DFT results

Q: What does MACE-MPA-0+D3(BJ) (machine-learned potential) give for Sc3In2N5 [R-3m]?
A: The Hill-averaged shear modulus G_H is 118.0 GPa, the aggregate Young's modulus Y (VRH) is 293.9 GPa, the C11 is 391.3 GPa, the C12 is 126.2 GPa, the C13 is 94.28 GPa and the C33 is 326.4 GPa.

Q: What does DFT-LDA give for CuAu-type In0.5Ga0.5As (remark: doubtful: the run may have ended in a false, metastable or unconverged electronic or spin state)?
A: The Hill-averaged shear modulus G_H is 31.64 GPa, the aggregate Young's modulus Y (VRH) is 81.66 GPa, the C11 is 107.9 GPa, the C12 is 36.25 GPa, the Poisson's ratio from the Hill-averaged bulk and shear moduli is 0.290 and the empirical Vickers hardness estimate is 4.777 GPa.

Task: estimate the rSCAN result for NaCl-type barium oxide.
Answer: Hill-averaged shear modulus G_H 39.35 GPa, aggregate Young's modulus Y (VRH) 100.7 GPa, C11 137.3 GPa, C12 45.21 GPa and C44 35.41 GPa
As measured, it has a shear modulus of 36 GPa (298 K), a C11 of 126.1 GPa (experimental value quoted from Madelung's handbook), a C12 of 48.1 GPa (single crystal, 293 K, ultrasonic) and a C44 of 35.5 GPa (single crystal, 293 K, ultrasonic).

Task: estimate the SevenNet-l3i5 (machine-learned potential) result for monoclinic AlN6Sc2Y3 [P2/m].
Answer: Hill-averaged shear modulus G_H 100.5 GPa, aggregate Young's modulus Y (VRH) 251.7 GPa, Poisson's ratio from the Hill-averaged bulk and shear moduli 0.252, longitudinal wave speed c_L in a polycrystal 7.729 km s⁻¹, shear sound speed (polycrystalline) 4.449 km s⁻¹ and Debye temperature from elastic constants 629.7 K

Task: estimate the PET-MAD-S 1.6 (machine-learned potential) result for Zn5S2Se2Te [R3m].
Answer: Hill-averaged shear modulus G_H 30.12 GPa, aggregate Young's modulus Y (VRH) 77.81 GPa, C11 104.1 GPa, C12 44.86 GPa, C13 35.38 GPa and C33 120.9 GPa

Q: What does SevenNet-0 (machine-learned potential) give for trigonal Co6Ni5Ru3 [P3m1]?
A: The Hill-averaged shear modulus G_H is 55.30 GPa, the aggregate Young's modulus Y (VRH) is 153.0 GPa, the C11 is 299.5 GPa, the C12 is 211.9 GPa, the C13 is 157.6 GPa and the C33 is 324.4 GPa.

Q: What does GFN1-xTB (tight binding) give for rhombohedral ordered Ge0.5Si2.5N4 [R-3m]?
A: The Hill-averaged shear modulus G_H is 174.4 GPa, the aggregate Young's modulus Y (VRH) is 418.4 GPa, the C11 is 478.1 GPa, the C12 is 109.5 GPa and the C13 is 107.2 GPa.

Task: estimate the DFT (PBEsol) result for tetragonal Cd3S2Se [I-4m2].
Answer: Hill-averaged shear modulus G_H 16.66 GPa, aggregate Young's modulus Y (VRH) 45.64 GPa, C11 86.67 GPa, C12 36.71 GPa and C13 51.99 GPa

Q: What does SevenNet-l3i5 (machine-learned potential) give for β-MnNi?
A: The Hill-averaged shear modulus G_H is 63.99 GPa, the aggregate Young's modulus Y (VRH) is 170.3 GPa, the C11 is 206.5 GPa, the C12 is 148.0 GPa, the C44 is 107.2 GPa and the Poisson's ratio from the Hill-averaged bulk and shear moduli is 0.331.

Task: estimate the PET-OMat-S (machine-learned potential) result for tetragonal NiPd [P4/nmm].
Answer: Hill-averaged shear modulus G_H 64.43 GPa, aggregate Young's modulus Y (VRH) 172.6 GPa, C11 265.2 GPa, C12 117.5 GPa, C13 159.7 GPa and C33 207.1 GPa

Task: estimate the MACE-MPA-0 (machine-learned potential) result for InAlGa2As2Bi2 [Pm].
Answer: Hill-averaged shear modulus G_H 18.53 GPa, aggregate Young's modulus Y (VRH) 48.76 GPa, Poisson's ratio from the Hill-averaged bulk and shear moduli 0.316, longitudinal wave speed c_L in a polycrystal 3.415 km s⁻¹, shear sound speed (polycrystalline) 1.772 km s⁻¹ and Debye temperature from elastic constants 190.3 K

Task: estimate the PET-OMAD-S (machine-learned potential) result for trigonal AlN3ScY [P3m1].
Answer: Hill-averaged shear modulus G_H 116.8 GPa, aggregate Young's modulus Y (VRH) 292.4 GPa, C11 360.8 GPa, C12 129.8 GPa, C13 92.62 GPa and C33 416.0 GPa

Q: What does MACE-MPA-0 (machine-learned potential) give for cubic Ba2O6RuTi [Fm-3m]?
A: The Hill-averaged shear modulus G_H is 85.25 GPa, the aggregate Young's modulus Y (VRH) is 218.7 GPa, the Poisson's ratio from the Hill-averaged bulk and shear moduli is 0.283, the longitudinal wave speed c_L in a polycrystal is 6.574 km s⁻¹, the shear sound speed (polycrystalline) is 3.617 km s⁻¹ and the Debye temperature from elastic constants is 507.4 K.

Q: What does MACE-MPA-0 (machine-learned potential) give for ZnCNi3 [Pm-3m]?
A: The Hill-averaged shear modulus G_H is 69.48 GPa, the aggregate Young's modulus Y (VRH) is 184.8 GPa, the C11 is 324.8 GPa, the C12 is 109.7 GPa, the C44 is 51.49 GPa and the Poisson's ratio from the Hill-averaged bulk and shear moduli is 0.330.

Task: estimate the SevenNet-l3i5 (machine-learned potential) result for cubic GaN4Y3 [P-43m].
Answer: Hill-averaged shear modulus G_H 34.52 GPa, aggregate Young's modulus Y (VRH) 94.45 GPa, C11 147.2 GPa, C12 105.2 GPa, C44 48.18 GPa and Poisson's ratio from the Hill-averaged bulk and shear moduli 0.368

Q: What does EAM (force field) give for rhombohedral Al2Ni5Pt [R-3m]?
A: The Hill-averaged shear modulus G_H is 38.01 GPa, the aggregate Young's modulus Y (VRH) is 104.7 GPa, the C11 is 230.1 GPa, the C12 is 110.5 GPa, the C13 is 84.14 GPa and the C33 is 257.8 GPa.